Simulation summary

At the HSEsol level, Mg3Al2O6 [R3m] shows an atomic volume of 10.2 A^3/atom.
According to r2SCAN, Cd5Hg3Se6Te2 [R3m] (+1.5% uniaxial strain along [1-100]) has an atomic volume of 30.8 A^3/atom.
At the HSE06 level, Ni5S [C2/m] shows a calculated band gap of 0.00 eV.
At the EAM (force field) level, Ni₂AgPt₄ [#44] shows an atomic volume of 13.9 A^3/atom.
At the rVV10 level, C₅H₅BO₄ [#14] (+2.4% equibiaxial strain in (001)) shows a calculated smallest direct gap of 2.416 eV.
According to DD-r²SCANH, Rb3VCO8 [Cm] has a calculated band gap of 6.63 eV.
According to PBEsol, Ga₂BP₂As [#119] (in the unit cell of Al₂BP₂As) has a bulk modulus B of 92 GPa.
According to SevenNet-l3i5 (machine-learned potential), LiZn₂AlSe₄ [#82] has a c44 of 25.58 GPa, a Voigt-Reuss-Hill Poisson ratio ν_VRH of 0.323, an isotropic aggregate VP of 4.132 km s⁻¹, a shear sound speed (polycrystalline) of 2.114 km s⁻¹ and a ΘD (elastic) of 246.5 K.
According to rev-vdW-DF2, BiZnPTe [#166] (+1% equibiaxial strain in (0001)) has an atomic volume of 26.4 A^3/atom.
At the TASK level, C₂₆H₁₈Se₂ [#2] (pressure: 1 GPa) (remark: doubtful) shows a hole conductivity effective mass (directional harmonic mean) of 3.520 m0.
According to mTASK, magnesium sesquicarbide [#58] (pressure: 6 GPa) has an electron effective mass m* of 0.45 m0.
At the r2SCAN level, Zn₆S₂Te₃Se [#1] (pressure: 2 GPa) shows an electron effective mass m* of 0.15 m0.
According to MACE-MPA-0 (machine-learned potential), Cd2GaBiO6 [R3] has a lowest zone-center optical phonon frequency (negative if imaginary) of 90.45 cm⁻¹.
According to PBEsol, CrIrPd₆ [#123] (remark: doubtful) has a density of states within about 0.2 eV of the Fermi energy of 1.399 states/eV per atom, a near-EF spin polarization of 21.33 %, a Hill-averaged shear modulus GH of 82.38 GPa, a VRH Young's modulus of 218.9 GPa, a c11 of 362.0 GPa and a c12 of 108.3 GPa.
At the WC level, NiPt [#38] (under uniaxial strain of -0.5% in the [001] direction) shows a net magnetization of 0.54 μB per atom. As measured, unstrained Ni0.5Pt0.5 (alloy, Fm-3m) has a saturation moment per atom of 0.22 μB (average moment per atom).
At the r²SCAN+rVV10 level, Mo₂VReS₈ [#44] (-2.4% equibiaxial strain in (010)) shows a hole conductivity effective mass (directional harmonic mean) of 1.002 m0.
At the HSE06 level, CsInCdCl₆ [#149] (in the unit cell of CsGaCdCl₆) shows a calculated band gap of 5.19 eV.
According to r²SCAN+D3(BJ), CF₂OS [#14] has an atomic volume of 15.3 A^3/atom.
According to HSE06, Pt₅CuSi [#123] (remark: without LO-TO splitting) has a highest Γ-point phonon frequency of 386 cm⁻¹.
At the r2SCAN level, ScRhPtSn [I-4m2] (+1.5% biaxial strain in the (110) plane) shows a calculated band gap of 0.00 eV.
According to r2SCAN, CoIr2Pd2 [I4/mmm] has an atomic volume of 14.0 A^3/atom.
According to r2SCAN, Cd₄Hf₃SnO₁₂ [#2] (under uniaxial strain of -3% in the [001] direction) has a median photon energy of the optical transitions of 8.605 eV, an energy relative to the unstrained structure of 9.982 meV per atom and a stress along the uniaxial loading direction (positive for tension) of -8.609 GPa.
According to rVV10, C₄H₉PO₄Te [#7] has a hole conductivity effective mass (directional harmonic mean) of 1.354 m0.
According to LDA, anti-CdCl2-type caesium oxide [#166] (+1.5% equibiaxial strain in (0001)) has an energy relative to the unstrained structure of 1.576 meV per atom and a mean biaxial stress (tension positive) of 0.537 GPa.